Simulation summary

cubic platinum silicide (PtSi) (space group Pm-3m, No. 221) | DFT-PBE | density 12.70 g/cm³ | mean distance to the nearest neighbour 2.666 Å | lattice constant a 3.078 Å | shortest distance from Pt to another atom 2.666 Å; vs experimental value: PtSi (MnP type, Pnma): density = 12.394 g/cm³ (X-ray density)
tetragonal PbGe (space group I-4m2, No. 119) | DFT-PBE | density 8.797 g/cm³ | mean distance to the nearest neighbour 2.980 Å | lattice constant a 5.741 Å | lattice constant c 3.205 Å | mean distance from the Ge site to its 6 nearest neighbours 3.055 Å
trigonal SnGeSbGaSe$_{5}$ (space group P3m1, No. 156) | rVV10 | density 5.586 g/cm³ | mean distance to the nearest neighbour 2.820 Å | lattice constant a 4.062 Å | lattice constant c 16.18 Å | mean distance from the Se site to its first shell of neighbours 2.894 Å
tetragonal TaNbI$_{8}$ (space group P422, No. 89) | DFT-PBEsol | density 4.871 g/cm³ | lattice constant a 8.244 Å | lattice constant c 6.466 Å | mean distance from the I site to its 5 nearest neighbours 3.280 Å
orthorhombic SiGe (space group Pmma, No. 51) | DFT-PBEsol | density 3.927 g/cm³ | mean distance to the nearest neighbour 2.383 Å | lattice constant a 3.919 Å | lattice constant b 3.924 Å | lattice constant c 5.538 Å | shortest distance from Si to another atom 2.366 Å
triclinic LuAg$_{2}$GaO$_{4}$ (space group P1, No. 1) | DFT-PBE | density 7.700 g/cm³ | mean distance to the nearest neighbour 2.074 Å | lattice constant a 6.487 Å | lattice constant b 6.523 Å | lattice constant c 8.516 Å
rock-salt cadmium sulphide, orthorhombic Pmmn starting cell | DFT-PBEsol | density 6.076 g/cm³ | mean distance to the nearest neighbour 2.703 Å | lattice constant a 5.405 Å | shortest distance from Cd to another atom 2.703 Å; vs experimental value: a = 5.464 Å (powder); CdS (greenockite, P63mc): density = 4.9 g/cm³ (298 K)
BaPbTi2O6 (space group P4/mmm) | DFT-PBEsol | density 7.253 g/cm³ | mean distance to the nearest neighbour 2.129 Å | lattice constant a 3.947 Å | lattice constant c 7.881 Å | mean distance from the Pb site to its 12 nearest neighbours 2.779 Å
monoclinic Mg$_{3}$Be$_{3}$Zn$_{2}$S$_{8}$ (space group C2/m, No. 12) | DFT (r2SCAN) | density 2.953 g/cm³ | mean distance to the nearest neighbour 2.253 Å | lattice constant a 24.53 Å | lattice constant b 3.450 Å | lattice constant c 6.591 Å | β of the conventional cell 100.8 °
NbPtS4 (space group P2/m) | PBE+D3(BJ) | density 6.127 g/cm³ | mean distance to the nearest neighbour 2.422 Å | lattice constant a 5.427 Å | lattice constant b 3.493 Å | lattice constant c 5.951 Å | β of the conventional cell 90.85 °
tetragonal Ti$_{2}$NiSi$_{6}$ (space group I4/mmm, No. 139) | DFT (r2SCAN) | density 3.942 g/cm³ | mean distance to the nearest neighbour 2.434 Å | lattice constant a 3.535 Å | lattice constant c 21.77 Å | mean distance from the Ti site to its 8 nearest neighbours 2.638 Å
trigonal GeSb$_{4}$Se$_{4}$ (space group P-3m1, No. 164) | rev-vdW-DF2 | density 5.980 g/cm³ | mean distance to the nearest neighbour 2.852 Å | lattice constant a 4.121 Å | lattice constant c 16.53 Å | mean distance from the Se site to its first shell of neighbours 2.900 Å